First-principles data

DFT-HSE06 predicts that Fe2Cu4SeS3 [Cm] (remark: doubtful: the run may have ended in a false, metastable or unconverged electronic or spin state) has a density of states N(E) averaged over approximately EF ± 0.2 eV of 0.231 states/eV per atom.
MACE-MPA-0 (machine-learned potential) predicts that Be2Ge2PSbAs2 [Pm] (P1 order with 50% unlike pairs) has a formation energy from the elements of -0.08 eV atom⁻¹.
DFT-PBEsol predicts that Mg2Sc2Co [I4/mmm] (at 8 GPa) has a spin polarization ratio near the Fermi energy of 0.19 %, a magnetocrystalline anisotropy energy E_MCA (positive favors an easy axis) of 0.001 meV/atom, a magnetocrystalline anisotropy energy per unit volume (positive values favor an easy axis) of 0.006 MJ/m³ and an orbital moment of the most magnetic element of 0.027 μB.
r2SCAN+D4 gives simple hexagonal Si (started as P6/mmm) a 589 nm reflectivity of 60.47 %, a 589 nm refractive index of 2.827, an optical extinction coefficient at a wavelength of 589 nm of 3.736, a 193 nm refractive index of 0.542 and an optical extinction coefficient at a wavelength of 193 nm of 2.919. In the lab, Si (Fd-3m) shows a refractive index of 3.5 (mid-infrared).
r2SCAN+rVV10 predicts that HfSn3S6Se2 [P3m1, trigonal] has a volume per atom of 23.8 Å3/atom.
DFT-r2SCAN gives Ba3SrSi2O8 [Amm2] a formation energy from the elements of -2.97 eV atom⁻¹.
DFT-PBEsol gives BaAg2SnSe4 [P2, monoclinic] a volume per atom of 26.0 Å3/atom. As measured, BaAg2SnSe4 (I222) has a volume of 27.81 Å³/atom (298 K, diffraction).
optB86b-vdW predicts that TaCo4Al5 [P4/mmm, tetragonal] has a density of states N(E) averaged over approximately EF ± 0.2 eV of 0.486 states/eV per atom.
DFT-r2SCAN gives MgFe2Pd9 [I4/mmm, tetragonal] (I4/mmm order with 67% unlike pairs) a theoretical density of 10.35 g cm⁻³, an average nearest-neighbor distance ⟨dNN⟩ of 2.724 Å, a lattice constant a of 5.494 Å and a c of 23.26 Å.
DFT-HSE06 predicts that InPd6Te [P4/mmm, tetragonal] (+1% uniaxial strain along [110]) has a volume per atom of 16.3 Å3/atom.
DFT-PBEsol gives HfZr2PdNi3As4 [Pm, monoclinic] a formation energy from the elements of -0.84 eV atom⁻¹.
MACE-MPA-0 (machine-learned potential) gives Ta4Fe2NiPtSn4 [I-4, tetragonal] a volume per atom of 18.3 Å3/atom.
DFT-HSE06 gives Rh3Cd2In [P4/mmm] an incompressibility of 156 GPa.
GLLB-SC gives Cu6SnMoS8 [F-43m] a mh* (harmonic average over directions) of 0.563 m₀.
LDA+U predicts that Cs2NaRhF6 [Fm-3m] has a calculated lowest direct bandgap of 1.883 eV.
LAK gives Zr4N3 [R3m, rhombohedral] (-0.8% biaxial strain in the (0001) plane) (remark: doubtful: the average over energy may be far from the value at the Fermi level itself, and can even change the other way) a density of states N(E) averaged over approximately EF ± 0.2 eV of 0.641 states/eV per atom.
SevenNet-0 (machine-learned potential) predicts that Sc2Ti3N4 [P-3m1] has a lowest Γ-point phonon frequency excluding acoustic modes (imaginary reported as negative) of 92.34 cm-1.
PET-MAD-S 1.6 (machine-learned potential) predicts that Si2AsP [Amm2, orthorhombic] (remark: without LO-TO splitting) has a maximum zone-center phonon frequency (no LO-TO splitting) of 434 cm-1.
r2SCAN+rVV10 predicts that LaCoSn6 [P4/mmm, tetragonal] has a density of states N(E) averaged over approximately EF ± 0.2 eV of 0.787 states/eV per atom.
DFT-HSE06 gives Cs2Ca2PAs [I-4m2, tetragonal] a formation energy from the elements of -0.91 eV atom⁻¹.
rev-vdW-DF2 predicts that TiZrVS6 [P3m1, trigonal] has a density of states N(E) averaged over approximately EF ± 0.2 eV of 0.253 states/eV per atom, a spin polarization ratio near the Fermi energy of 59.84 % and a highest spin magnetic moment among all atomic sites of 1.075 μB.
EAM (force field) predicts that W4Mo3 [I4/mmm, tetragonal] (+2% uniaxial strain along [110]) has a volume per atom of 16.0 Å3/atom.
DFT-HSE06 predicts that HfTiNbSn [P4mm, tetragonal] has a lowest Γ-point phonon frequency excluding acoustic modes (imaginary reported as negative) of 123.7 cm-1.
PET-MAD-S 1.6 (machine-learned potential) gives NbPt3 [Pmmn] (-0.5% biaxial strain in the (100) plane) a volume per atom of 15.6 Å3/atom. When unstrained NbPt3 (P21/m) is measured, the volume is 15.35 Å³/atom (diffraction).